Within HSE06, Y₆InBiO₂ (Fm3̄m) (+0.5% uniaxial strain along [110]) is found to have a volume of 21.8 Å³ per atom.
Within HSE06, Mg₄RhAg (P4/mmm) (at 1.5 GPa) is found to have a volume of 17.7 Å³ per atom.
Nb3CuAg (I4mm) was studied in PBEsol (remark: doubtful: it relaxed to a cell whose proportions differ from the given one's by over 8%), where its volume equals 16.3 Å³ per atom.
Hf₂TaWSi₂ (P4̄m2) was studied in r2SCAN-L, where its volume equals 17.3 Å³ per atom.
Within HSE06+D3, gamma′-GaSe (R-3m) (at 2 GPa) is found to have a volume of 23.5 Å³ per atom. Experiment gives GaSe (P63/mmc) at ambient pressure a volume of 24.13 Å³/atom (diffraction).
Ca4MgTe5 (Immm) was studied in LDA, where its volume equals 29.5 Å³ per atom.
Within HSEsol, CoPt₈ (I4/mmm) (at 15 GPa) is found to have a volume of 13.9 Å³ per atom.
Within HSE06, In₃AlPAs₃ (Pmm2) is found to have a volume of 26.2 Å³ per atom.
KAg₂PTe₄ (I4̄2m) was studied in PBEsol, where its volume equals 31.2 Å³ per atom.
Zn₅Cu₄ (I4/mmm) was studied in PBEsol, where its volume equals 12.5 Å³ per atom.
FeP (I4₁md) was studied in HSE06 (remark: doubtful), where its volume equals 12.0 Å³ per atom. When FeP (Pna21) is measured, the volume is 11.65 Å³/atom (diffraction).
CuPt-ordered GaAlAs₂ (at 1 GPa) was studied in GFN1-xTB (tight binding), where its volume equals 22.5 Å³ per atom.
L11 AgSbTe₂ was studied in r²SCAN, where its volume equals 28.3 Å³ per atom. In the lab, AgSbTe2 (P4/mmm) shows a volume of 27.91 Å³/atom (293 K, diffraction).
Within GFN1-xTB (tight binding), SnSi₅ (P3m1) is found to have a volume of 23.4 Å³ per atom.
Fr2Na3Br5 (C2/m) was studied in PET-MAD-S 1.6 (machine-learned potential), where its volume equals 36.2 Å³ per atom.
BaAl2O4 (P6322) (-1.5% uniaxial strain along [1-100]) was studied in PBEsol, where its volume equals 14.7 Å³ per atom. Measurements on unstrained BaAl2O4 (P6322) find a volume of 14.88 Å³/atom (diffraction).
PbTiO₃ (R3c) was studied in LDA, where its volume equals 11.9 Å³ per atom. Measurements on PbTiO3 (P4mm) find a volume of 12.68 Å³/atom (298 K, diffraction).
Within optB86b-vdW, Pd₂AuZn₃ (P4/mmm) (+0.5% biaxial strain in the (001) plane) is found to have a volume of 14.7 Å³ per atom.
Within LDA, NbNiCuAl (F4̄3m) is found to have a volume of 13.0 Å³ per atom.
Within optB88-vdW, Ti₂TaVC₄ (P2/m) is found to have a volume of 10.2 Å³ per atom.
K₃Cu₃P₂ (R3̄m) (at 2 GPa) was studied in HSE06, where its volume equals 22.4 Å³ per atom. As measured, K3Cu3P2 (R-3m) at ambient pressure has a volume of 23.53 Å³/atom (diffraction).
body-centered cubic Ta (+2.4% uniaxial strain along [111]) was studied in MS-PBEl, where its volume equals 17.9 Å³ per atom. Measurements on unstrained Ta (Im-3m) find a volume of 18.06 Å³/atom (diffraction).
CaHAs (Pnma) was studied in PET-MAD-S 1.6 (machine-learned potential), where its volume equals 19.0 Å³ per atom.
Within HSE06, In5NP2As2 (R3m) is found to have a volume of 24.6 Å³ per atom.